DFT results

orthorhombic Co3Mo2Rh3 (Amm2) by PBEsol → net magnetic moment 0.19 μB per atom
tetragonal Ag9Cr2Ti (P4/mmm) by AM05 → net magnetic moment 0.92 μB per atom
trigonal MgMn7S4Se4 (P3m1), constrained to the MgZn7S4Se4 lattice by r2SCAN → net magnetic moment 2.19 μB per atom
Mo3TiTe8 (C2/m), on the lattice of Zr3TiTe8 by rev-vdW-DF2 → net magnetic moment 0.10 μB per atom
tetragonal CaMnO2 (P4/mmm) by TPSS (remark: not the ground state) → net magnetic moment 0.86 μB per atom
hexagonal CoCu7 (P-6m2) by r2SCAN → net magnetic moment 0.26 μB per atom
hexagonal FeGeRe (P6_3/mmc) by rSCAN → net magnetic moment 0.99 μB per atom
tetragonal Fe2NNiPt (P4/mmm), pressure: 10 GPa by TM → net magnetic moment 1.25 μB per atom
hexagonal Fe3Sn (P6_3/mmc), constrained to the Fe3Ga lattice by r2SCAN → net magnetic moment 1.71 μB per atom [experiment: Fe3Sn (P63/mmc): net moment = 1.7 μB/atom (at 2 K, by SQUID magnetometry, on a single crystal)]
rhombohedral ErKO2 (R-3m), uniaxial strain ∥ [0001]: +0.8% by PBEsol → net magnetic moment 0.75 μB per atom
VTe2 (P-3m1) by HSE06 → net magnetic moment 0.51 μB per atom
cubic CoO (F-43m), moments at tetrahedral angles by LDA → net magnetic moment 0.00 μB per atom
orthorhombic Al2Co5Ir (Amm2) by HSE12 → net magnetic moment 1.26 μB per atom
trigonal NiTi (P31m) by PBEsol → net magnetic moment 0.00 μB per atom
RaMnWO6 (P312), at 6 GPa by HSE06 → net magnetic moment 0.33 μB per atom
trigonal Al2FeHf4O (P-3m1) by TASK → net magnetic moment 0.10 μB per atom
rhombohedral Cl6FeTl (R-3), parallel magnetic moments by HSE06 → net magnetic moment 0.62 μB per atom
orthorhombic BaCoEr2O5 (Immm) by HSE06 → net magnetic moment 1.00 μB per atom
trigonal BiF9Fe2 (P321), constrained to the BiCo2F9 lattice by HSE06 → net magnetic moment 0.83 μB per atom
orthorhombic CrGaRu2Zn (Pmmn) by optB86b-vdW → net magnetic moment 0.22 μB per atom
trigonal CrI6MgRb (P312) by r2SCAN → net magnetic moment 0.33 μB per atom
orthorhombic B4Mn (Immm), sheared by +1.5% between the [001] and [100] axes by PBEsol → net magnetic moment 0.10 μB per atom
trigonal AgCo2Cu2In (P3m1) by PBEsol → net magnetic moment 0.36 μB per atom
orthorhombic Br4FeNa2 (Cmmm), up-up-down spin configuration by HSEsol → net magnetic moment 0.19 μB per atom